DFT results

monoclinic gallia(100) surface, against: GaAs
functional: HSE06, with the vacuum from r2SCAN+rVV10
ionization energy (HSE06): 8.06 eV
HSE06 electron affinity: 3.82 eV
experiment: electron affinity = 4 eV (single crystal, (100) face, photoemission spectroscopy)

monoclinic AgSe (C2/m)
functional: r2SCAN+D4
calculated bandgap energy: 0.0 eV

Rb2SiF6 (Fm-3m)
functional: HSE06
calculated min. direct gap: 9.57 eV

monoclinic Lu2CdSe4(010) surface (P2/c)
functional: r2SCAN+rVV10
IP: 6.1 eV

α-pentatantalum trisilicide(211) surface
functional: r²SCAN
E_vac − E_F: 4.3 eV

orthorhombic LuNiB4 (Cmmm), interstitial H (H_i)
functional: r²SCAN
E_b of one added H atom: -1.10 eV
ΔV on adding one H atom: 2.4 Å^3
H-induced change in net cell magnetic moment (one atom added): 0.00 μ_B

tetragonal ScVSi (P4/nmm)
functional: r²SCAN
crystallographic density D_x: 4.14 g/cc
E_coh per atom: 5.14 eV/atom
Fermi-level density of states: 0.499 per eV per atom

orthorhombic CuTaS3 (Pnma), P at the S position (PS)
functional: r2SCAN, against HSE06's band edges
position of the defect's donor level below E_CBM: 1.15 eV
dopant's acceptor transition level relative to the VBM: 0.15 eV
trap depth of the deepest defect level, relative to the nearest band edge: 0.15 eV